DFT results

Crystal & Space group & Method & Remark & Cell volume per atom [Å³ per atom] & experimental value \\
\hline
trigonal Ge2 Sr1 & P$\bar{3}$m1 & AM05 & - & 25 & volume = 25.11 Å³/atom (diffraction) \\
spinel ZnGa$_{2}$O$_{4}$ & - & LDA & - & 10 & - \\
tetragonal Heusler Rh$_{2}$FeSn & - & optB88-vdW & - & 15 & - \\
B2 TiCo & Pm-3m & revPBE & - & 14 & - \\
tetragonal Br1 La1 O1 & P4/nmm & RPBE & it relaxed far from the starting structure & 29 & volume = 21.07 Å³/atom (diffraction) \\
tetragonal CeVO$_{4}$ & I4$_{1}$/amd & BEEF-vdW & - & 15 & volume = 14.62 Å³/atom (diffraction) \\
L12 ErPt$_{3}$ & - & PET-OMat (a learned potential that was trained on PBE), at its own relaxed structure and not DFT's & - & 17 & volume = 16.63 Å³/atom (diffraction) \\
monoclinic Ba2 Cu1 O6 Te1 & C2/m & B3LYP & it relaxed far from the starting structure & 15 & Ba2 Cu1 O6 Te1 (I4/m): volume = 13.50 Å³/atom (diffraction) \\